Computed values

At the GGA-PBE level, GaAl2Bi3 (P3m1) (remark: doubtful) shows a density of states within about 0.2 eV of the Fermi level of 0.031 states/eV per atom.

At the WC level, hexagonal VTa₄N₅ (P6̄m2) (-0.8% isotropic strain within the (0001) plane) shows a density of states within about 0.2 eV of the Fermi level of 0.064 states/eV per atom.

According to GGA-PBEsol, hexagonal NbTaN₂ (P6̄m2) (-1% isotropic strain within the (0001) plane) has a density of states within about 0.2 eV of the Fermi level of 0.189 states/eV per atom and a mean Fermi velocity of 4.184 10⁵ m/s.

According to rev-vdW-DF2, 1T-platinum ditelluride has a density of states within about 0.2 eV of the Fermi level of 0.423 states/eV per atom, a mean Fermi velocity of 5.647 10⁵ m/s, a Drude plasma energy (mean over directions) of 4.569 eV, a Drude plasma energy (in the basal plane) of 4.729 eV, a Drude plasma energy (along c) of 4.231 eV and a resistivity times mean free path, ρλ (mean over directions) of 16.96 10⁻¹⁶ Ω m². In the lab, it shows a plasma energy of 3.43 eV (in the basal plane, at 10 K, from infrared reflectivity, on a single crystal) and a plasma energy of 3.43 eV (in the basal plane, 10 K, Drude-Lorentz fit to infrared conductivity).

According to rSCAN, tetragonal HgTi₂N₂ (P4mm) (under 15 GPa pressure) has a density of states within about 0.2 eV of the Fermi level of 0.370 states/eV per atom.

At the GGA-PBE level, cubic PtGe (platinum monogermanide) (F4̄3m) shows a density of states within about 0.2 eV of the Fermi level of 0.440 states/eV per atom and a mean Fermi velocity of 9.128 10⁵ m/s.

According to DFT-LDA, Os (P63/mmc) (at 7.5 GPa) has a density of states within about 0.2 eV of the Fermi level of 0.580 states/eV per atom and a mean Fermi velocity of 8.129 10⁵ m/s.

At the GGA-PBE level, hexagonal BiGaFe₆ (P6̄m2) (alternating spin-up and spin-down (0001) planes) shows a density of states within about 0.2 eV of the Fermi level of 1.012 states/eV per atom, a spin polarisation near the Fermi level of 0.06 %, a largest spin moment on one atom of 2.202 μB and an energy relative to the ferromagnetic start of 169.3 meV per Fe atom.

According to r²SCAN, Ba2Ru2N3F3 (Fmm2) has a density of states within about 0.2 eV of the Fermi level of 0.164 states/eV per atom.

At the GGA-PBE level, rhombohedral ZrSi₃C₂Ge₂ (R3m) (under 12 GPa pressure) shows a density of states within about 0.2 eV of the Fermi level of 0.334 states/eV per atom.

According to r²SCAN, trigonal VTiZrN₃ (P3m1) has a density of states within about 0.2 eV of the Fermi level of 0.483 states/eV per atom.

At the GGA-PBEsol level, trigonal Al₃CuRh (P3̄m1) shows a density of states within about 0.2 eV of the Fermi level of 0.265 states/eV per atom.

At the r²SCAN level, monoclinic Pd₂Pt₂GeSi₃ (Pm) (-3.6% [100] uniaxial strain, lateral dimensions fixed) shows a density of states within about 0.2 eV of the Fermi level of 0.247 states/eV per atom, an energy relative to the unstrained cell of 18.26 meV/atom and a uniaxial stress, positive in tension of -11.26 GPa.

At the GGA-PBE level, orthorhombic Re₃C (Cmcm) (under 6 GPa pressure) shows a density of states within about 0.2 eV of the Fermi level of 0.293 states/eV per atom.

At the GGA-PBE level, orthorhombic Hf₄CN₃ (Cmmm) (+1.5% [010] uniaxial strain, lateral dimensions fixed) shows a density of states within about 0.2 eV of the Fermi level of 0.238 states/eV per atom.

According to GGA-PBEsol, orthorhombic BaSb₂ (Cmmm) has a density of states within about 0.2 eV of the Fermi level of 0.499 states/eV per atom, a mean Fermi velocity of 5.170 10⁵ m/s and an energy relative to the P21/m structure of 112.0 meV/atom.

According to BLYP, tetragonal Pd₅CoFe₂ (P4/mmm) (+0.75% isotropic strain within the (100) plane) has a density of states within about 0.2 eV of the Fermi level of 0.684 states/eV per atom, a spin polarisation near the Fermi level of -59.52 % and a largest spin moment on one atom of 3.162 μB.

At the WC level, L10 GaMn shows a density of states within about 0.2 eV of the Fermi level of 0.480 states/eV per atom, a mean Fermi velocity of 5.128 10⁵ m/s, a spin polarisation near the Fermi level of -27.19 % and a largest spin moment on one atom of 2.519 μB.

According to rSCAN, orthorhombic MoCrN₂ (Pmm2) has a density of states within about 0.2 eV of the Fermi level of 0.623 states/eV per atom.

At the GGA-PBE level, CdVBi2 (R-3m) shows a density of states within about 0.2 eV of the Fermi level of 0.702 states/eV per atom and a mean Fermi velocity of 3.341 10⁵ m/s.

At the r2SCAN+rVV10 level, BiVSe4 (Cm) shows a density of states within about 0.2 eV of the Fermi level of 0.493 states/eV per atom, a spin polarisation near the Fermi level of 8.71 % and a largest spin moment on one atom of 1.043 μB.

At the GGA-PBE level, rhombohedral ZnGeTe₂ (R3̄m) shows a density of states within about 0.2 eV of the Fermi level of 0.307 states/eV per atom and a mean Fermi velocity of 6.914 10⁵ m/s.

At the rSCAN level, rock-salt TiN (Fm-3m) shows a density of states within about 0.2 eV of the Fermi level of 0.409 states/eV per atom and a mean Fermi velocity of 7.277 10⁵ m/s.

According to r²SCAN, trigonal Y₂PTe₂Se (P3̄m1) has a density of states within about 0.2 eV of the Fermi level of 1.164 states/eV per atom.

According to LAK, tetragonal MoTiBa₂O₆ (P4/mmm) has a density of states within about 0.2 eV of the Fermi level of 0.258 states/eV per atom.

At the LDA+SOC level, orthorhombic NiPtZr₂ (Amm2) (+1.5% isotropic strain within the (001) plane) shows a density of states within about 0.2 eV of the Fermi level of 0.715 states/eV per atom and a mean Fermi velocity of 3.070 10⁵ m/s.

According to r²SCAN, tetragonal In₄Ag₃ (I4/mmm) (uniaxially strained by -0.75% along [001]) has a density of states within about 0.2 eV of the Fermi level of 0.326 states/eV per atom, an energy relative to the unstrained cell of 0.197 meV/atom and a uniaxial stress, positive in tension of -0.282 GPa.

According to GGA-PBE, dyscrasite (Ag₃Sb) (Pmm2) (+0.5% isotropic strain within the (001) plane) has a density of states within about 0.2 eV of the Fermi level of 0.299 states/eV per atom and a mean Fermi velocity of 9.263 10⁵ m/s.

According to PBE+D2, tetragonal InCu (P4/mmm) (optimized from a Cmmm geometry) has a density of states within about 0.2 eV of the Fermi level of 0.364 states/eV per atom.

At the GGA-PBEsol level, monoclinic SnIn₂CdSb₄ (Cm) (+0.75% isotropic strain within the (001) plane) (remark: doubtful) shows a density of states within about 0.2 eV of the Fermi level of 0.052 states/eV per atom.

According to r²SCAN, rhombohedral MgCaGe₂Si₂ (R3m) has a density of states within about 0.2 eV of the Fermi level of 0.163 states/eV per atom.

According to DFT-LDA, VZrCN (R3m) has a density of states within about 0.2 eV of the Fermi level of 0.462 states/eV per atom and a mean Fermi velocity of 3.898 10⁵ m/s.